ZrHfGe2O8 (space group P-42m) | HSE | volume: 10.5 Å³ per atom
PbHgSeTe (space group R3m) | vdW-DF-cx | volume: 36.8 Å³ per atom
Au2AgCsSe2 (space group C2/m), (001) in-plane biaxial strain of +0.8% | r²SCAN | volume: 32.2 Å³ per atom
PbRhHf (space group Pnma) | HSE | volume: 20.1 Å³ per atom
PdCo2Fe4Mn (space group I4/mmm) | MACE-MPA-0 (machine-learned potential) | volume: 12.3 Å³ per atom
calcium orthogermanate (space group P21/c) | GGA-PBEsol | volume: 13.0 Å³ per atom [experiment: Ca2GeO4 (Pnma): volume = 14.46 Å³/atom (295 K, diffraction)]
nickel digermanide (space group C2/m), +1.5% uniaxial strain parallel to [100] | PET-OMat-S (machine-learned potential) | volume: 15.6 Å³ per atom
C4H5BrClN3 (space group P-1), (001) in-plane biaxial strain of +1.5% | HSE06+D3 | volume: 12.4 Å³ per atom [experiment: unstrained C4H5BrClN3 (P-1): volume = 11.97 Å³/atom (158 K, diffraction)]
Zn2NiIr2FeTa2 (space group P-4m2) | PET-OMat-S (machine-learned potential) | volume: 14.2 Å³ per atom
Zn2BeMg2Te5 (space group I-4m2), -0.8% uniaxial strain parallel to [110] | MS0 | volume: 29.1 Å³ per atom
Hf3Fe4Al (space group R-3m) | GGA-PBEsol | volume: 14.0 Å³ per atom
GaAlIn2P2As2 (space group Cmm2) | GGA-PBEsol | volume: 24.0 Å³ per atom
MgHg3CdTe5 (space group R3m), at 3 GPa | SevenNet-l3i5+D3(BJ) (machine-learned potential) | volume: 32.4 Å³ per atom
CuAuHf4C2 (space group P-6m2) | TM | volume: 15.5 Å³ per atom
In6N4PAs (space group P3m1), at 2 GPa | OFR2 | volume: 18.5 Å³ per atom
scandium monotelluride (space group P63/mmc), (10-10) in-plane biaxial strain of +1.5% | optB88-vdW | volume: 25.9 Å³ per atom [experiment: unstrained ScTe (P63/mmc): volume = 24.71 Å³/atom (293 K, diffraction)]